First-principles data

formula; symmetry; theory; volume [Å3/atom]; experimental value
Cl2ITi; #12; r²SCAN+rVV10; 28.1; -
cubic perovskite CsHgF3; Pm-3m; r²SCAN+rVV10; 18.9; volume = 19.09 Å³/atom (diffraction)